First-principles data

Within AMSET without the carriers' screening of phonons (r2SCAN's bands fitted to HSE06's, with spin-orbit coupling), SnNa2S3 [Cmc2_1] is found to have a share of polar phonons in the pure crystal's scattering of electrons at 600 K of 93 %, a ratio of the best axis's peak power factor with electrons at 600 K by AMSET to the worst axis's at that doping of 2.0, a peak power factor with electrons at 600 K by AMSET along the best axis of 2.1 μW/(cm K²), a conductivity with 10¹⁹ electrons per cm³ at 600 K by AMSET of 15 S/cm and a mobility with 10¹⁹ electrons per cm³ at 600 K by AMSET of 9 cm²/(V s).
Within DD-r2SCANH with spin-orbit coupling, hexagonal GaInO3 [P6_3/mmc] is found to have a calculated band gap of 4.34 eV. When GaInO3 (β-Ga2O3 type, C2/m) is measured, the band gap is 3.3 eV (approximate).
HgBeS2 [I-42d] was studied in DFT-HSE06, where its calculated least direct gap equals 2.53 eV.
ZrTiC [Imma] (spin-orbit: if heavy) was studied in DFT-r2SCAN, where its resistivity at 300 K of a square wire 8 nm wide in r2SCAN, with any correction for spin-orbit coupling equals 58.1 μΩ cm.
D022 Al3V was studied in DFT-r2SCAN, where its shear modulus equals 111 GPa and its Young's modulus equals 260 GPa.
Sn2Ag2Ba [C2/m] (spin-paired calculation) was studied in r2SCAN+rVV10, where its volume equals 26.5 Å³/atom. In experiments on Sn2Ag2Ba (I4/mmm), the volume is 26.26 Å³/atom (diffraction).
NbTiYO6 [P2_1/c] was studied in DFT-r2SCAN, where its density equals 5.12 g/cm³, its energy above competing phases equals 7 meV/atom and its cohesive energy equals 7.00 eV/atom.
MgLi2SiS4 [Pmn2_1] was studied in strained cells' stresses (r2SCAN+rVV10), where its longitudinal modulus, as AMSET was given it equals 72 GPa.
ScSeS [P-1] was studied in r2SCAN+rVV10, where its volume equals 21.1 Å³/atom.
Within DFT-HSE06, YScO4 [P2_1/m] is found to have a formation energy of -3.01 eV/atom.
Within DFT-r2SCAN, LaSrO2Br [Cmcm] is found to have a shear modulus of 12 GPa and a Young's modulus of 33 GPa.
Within r2SCAN+rVV10, Sc4SbTe4 [I4/m] is found to have a volume of 27.6 Å³/atom.
Within DFT-r2SCAN, NdRb2P5O15 [Cc] is found to have a density of 3.53 g/cm³ and an energy above competing phases of 7 meV/atom.
Within r2SCAN+rVV10, SrBi2O7B2 [P6_3/m] is found to have a shear modulus of 40 GPa and a Young's modulus of 103 GPa.
Within Boltzmann equation in r2SCAN, chalcopyrite LiGaTe2 [I-42d] is found to have a share of the lattice thermal conductivity that is tunnelling between modes at 300 K by the Boltzmann equation in r2SCAN of 1.00 %, a ratio of the best direction's lattice thermal conductivity to the worst's at 300 K by the Boltzmann equation in r2SCAN of 1.41, a lattice thermal conductivity in its worst direction at 300 K by the Boltzmann equation in r2SCAN of 5.75 W/(m K), a mean width of the phonons, as a share of their frequency, at 300 K by the Boltzmann equation in r2SCAN of 1.10 % and a mean lattice thermal conductivity in r2SCAN at 300 K of 6.5 W/(m K).
ZnHPO4·H2O [P-1] was studied in r2SCAN+rVV10, where its calculated band gap equals 4.92 eV.